{"formula": "Zn3Hg2CdTe6", "sg": "Pmm2, #25", "xc": "r2SCAN", "remark": "without LO-TO splitting", "ω_max(Γ) [cm^-1]": 186}
{"formula": "Sc4PAsBi2", "sg": "P2/m, #10", "case": "shear strain of +5.4% between the [010] and [001] directions", "xc": "SevenNet-0 (machine-learned potential)", "remark": "without LO-TO splitting", "ω_max(Γ) [cm^-1]": 297}
{"formula": "RuNaO3", "sg": "R-3c, #167", "xc": "PBEsol", "remark": "without LO-TO splitting", "ω_max(Γ) [cm^-1]": 732}
{"formula": "Zn3Hg2SSe4", "sg": "R3m, #160", "xc": "PBEsol", "remark": "without LO-TO splitting", "ω_max(Γ) [cm^-1]": 311}
{"formula": "Ni3ZnY2", "sg": "R-3m, #166", "xc": "HSE06", "remark": "without LO-TO splitting", "ω_max(Γ) [cm^-1]": 254}
{"formula": "AuAlOSe", "sg": "Cmme, #67", "xc": "PBEsol", "remark": "without LO-TO splitting", "ω_max(Γ) [cm^-1]": 554}
{"formula": "Cu3O", "sg": "P-31m", "case": "at 6 GPa", "xc": "r2SCAN", "remark": "without LO-TO splitting", "ω_max(Γ) [cm^-1]": 466}
{"formula": "AuInSn", "sg": "F-43m", "xc": "PBEsol", "remark": "without LO-TO splitting", "ω_max(Γ) [cm^-1]": 115}
{"formula": "zinc carbodiimide (ZnCN2)", "sg": "I-42d, #122", "case": "under 4 GPa", "xc": "PBEsol", "remark": "without LO-TO splitting", "ω_max(Γ) [cm^-1]": 2122}
{"formula": "Rb2Na2SeTe", "sg": "P4mm", "case": "on the lattice of K2Na2SeTe", "xc": "PBEsol", "remark": "without LO-TO splitting", "ω_max(Γ) [cm^-1]": 200}
{"formula": "Pb2SeTe", "sg": "Pmm2", "case": "+0.8% uniaxial strain along [010]", "xc": "PBEsol", "remark": "without LO-TO splitting", "ω_max(Γ) [cm^-1]": 85}
{"formula": "delafossite copper(I) gallium oxide", "sg": "R-3m, #166", "case": "ε_[0001] = -0.8%, uniaxial", "measured": "unstrained CuGaO2 (rhombohedral delafossite, R-3m): highest zone-centre phonon 729 cm⁻¹ (Raman spectroscopy)", "xc": "r2SCAN", "remark": "without LO-TO splitting", "ω_max(Γ) [cm^-1]": 738}